Computed values

## NbPO5 (space group P4/nmm), started as P4/n
LDA results
remark: doubtful: it includes the strain energy of another functional's geometry
energy of formation: -2.82 eV/atom

## hexagonal ordered W0.5Mo0.5Te2 (space group P-6m2, no. 187)
GLLB-SC results
calculated smallest direct gap: 1.203 eV

## NiSi (space group Pmmn), +1.2% uniaxial strain along [010]
PBEsol results
volume: 11.3 Å³/atom
experiment: unstrained NiSi (Pnma): volume 12.15 Å³/atom (diffraction)

## β-Si3N4, -1% [0001] uniaxial strain
PBEsol results
hole mass (harmonic mean over directions): 1.038 m_e
energy relative to the unstrained cell: 1.783 meV/atom
uniaxial stress, positive in tension: -4.961 GPa

## trigonal Mg3H4O5 (space group P-3m1, no. 164), +2% [1-100] uniaxial strain
SevenNet-l3i5+D3(BJ) (machine-learned potential) results
energy relative to the unstrained cell: 1.601 meV/atom
uniaxial stress, positive in tension: 3.105 GPa

## orthorhombic Nb3CaBa2O9 (space group Cmmm, no. 65)
MACE-MPA-0 (machine-learned potential) results
energy of formation: -2.87 eV/atom

## rhombohedral ZnHg6SeTe6 (space group R3m, no. 160), (0001) biaxial strain, ε = +2%
PBE results
calculated band gap: 0.00 eV

## cubic SnBaO3 (space group Pm-3m, no. 221), +2.4% biaxial strain parallel to (110), zero out-of-plane strain
rigid-ion Morse (force field) results
remark: without LO-TO splitting
top optical phonon: 628 cm-1
experiment: SnBaO3 (cubic perovskite, Pm-3m): highest zone-centre phonon 723 cm⁻¹ (single crystal, LO3 mode, flux-grown, far-IR spectroscopy)

## trigonal MoTiSe3Te (space group P3m1, no. 156)
PBE+D3(BJ) results
density of states within about 0.2 eV of the Fermi level: 0.311 states/eV per atom

## L12 Ni3Fe (space group Pm-3m), on the lattice of Ni3Al
PBEsol results
bulk modulus: 196 GPa

## rhombohedral ordered K0.5Li0.5TaO3 (space group R3, no. 146), +1% [0001] uniaxial strain
PBEsol results
mean transverse strain: -0.187 %

## B2 GaRu
PBEsol results
density of states within about 0.2 eV of the Fermi level: 0.869 states/eV per atom
mean Fermi velocity: 4.931 10⁵ m/s
Drude plasma energy (mean over directions): 7.529 eV
resistivity times mean free path, ρλ (mean over directions): 5.704 10⁻¹⁶ Ω m²

## monoclinic ordered Si0.5Ge0.5O2 (space group P21, no. 4), (001) biaxial strain, ε = +1.5%
PBE results
volume: 16.5 Å³/atom

## Ni2GeO4 (space group Fd-3m), spins alternating (001) planes
PBEsol results
volume: 9.9 Å³/atom

## PbSnCdS3 (space group I4mm)
PET-OMAD-S (machine-learned potential) results
volume: 23.3 Å³/atom

## hexagonal Sc2O2S (space group P63/mmc, no. 194), +1.5% [1-100] uniaxial strain
PBE results
mean electron mass: 0.81 m_e

## cubic NbP (space group Fm-3m, no. 225)
PBEsol results
energy of formation: -0.69 eV/atom

## Sn2GeSTe2 (space group P3m1)
HSE06@PBE results
remark: doubtful: the step to a band edge, which was taken from another method's bands, may not hold here
calculated band gap: 0.32 eV

## ordered ReS0.5Se1.5, freestanding sheet
LDA results
density of states within about 0.2 eV of the Fermi level: 0.231 states/eV per atom

## hexagonal BN (space group P-6m2, no. 187), (0001) biaxial strain, ε = -1.5%
GFN1-xTB (tight binding) results
volume: 9.0 Å³/atom
experiment: unstrained BN (F-43m): volume 5.91 Å³/atom (diffraction)

## monoclinic Cr3Ti3S (space group Cm, no. 8), (010) biaxial strain, ε = +0.8%
LDA results
density of states within about 0.2 eV of the Fermi level: 0.775 states/eV per atom
energy relative to the unstrained cell: 1.421 meV/atom
mean in-plane stress, positive in tension: 2.226 GPa

## tetragonal Sn4C3Ge (space group P-4m2, no. 115)
PBE results
remark: doubtful: it includes the strain energy of another functional's geometry
energy of formation: 0.74 eV/atom

## beta-K2CO3 (space group C2/c), +0.5% uniaxial strain along [010]
r²SCAN+rVV10 results
calculated band gap: 4.53 eV

## monoclinic ordered Sn0.3Ge0.4Si0.3 (space group Cm, no. 8)
PBEsol results
remark: doubtful: it relaxed to a cell whose proportions differ from the given one's by over 8%
volume: 25.2 Å³/atom

## HfZrTi2N4 (space group Cmmm), +3% biaxial strain in the (001) plane
r2SCAN results
density of states within about 0.2 eV of the Fermi level: 0.453 states/eV per atom
energy relative to the unstrained cell: 31.94 meV/atom
mean in-plane stress, positive in tension: 15.32 GPa

## trigonal Se, (10-10) biaxial strain, ε = -1.6%
r²SCAN+D4 results
volume: 27.2 Å³/atom
experiment: unstrained Se (P3121): volume 27.26 Å³/atom (diffraction)

## Pb2SO5 (space group C2/m), -3% uniaxial strain along [010]
r²SCAN+rVV10 results
mean electron mass: 0.58 m_e

## Ga5P2As3 (space group Cm), +1.5% uniaxial strain along [100]
PBEsol results
lattice constant a: 13.25 Å
lattice constant b: 3.933 Å
lattice constant c: 9.663 Å
density: 4.843 g/cm³
mean distance to the nearest neighbour: 2.398 Å
shortest distance from P to its first shell of neighbours: 2.363 Å

## MoReP2Cl2 (space group Cm)
PBE+D3(BJ) results
volume: 17.5 Å³/atom

## tetragonal MoGeSi (space group I4mm, no. 107)
LDA results
volume: 13.9 Å³/atom

## GaAs, -4.5% [111] uniaxial strain, lateral dimensions fixed
bond-order (force field) results
remark: without LO-TO splitting
top optical phonon: 323 cm-1
experiment: unstrained GaAs (F-43m): highest zone-centre phonon 269 cm⁻¹ (far-infrared ellipsometry)

## tetragonal ZrO2, (001) biaxial strain, ε = +1%
PBE results
calculated smallest direct gap: 3.965 eV
experiment: ZrO2 (tetragonal, P42/nmc): smallest direct gap 5.87 eV (film, nanostructure, 5 nm layers in Al2O3 nanolaminate, Al2O3 absorption subtracted, optical transmission and reflection)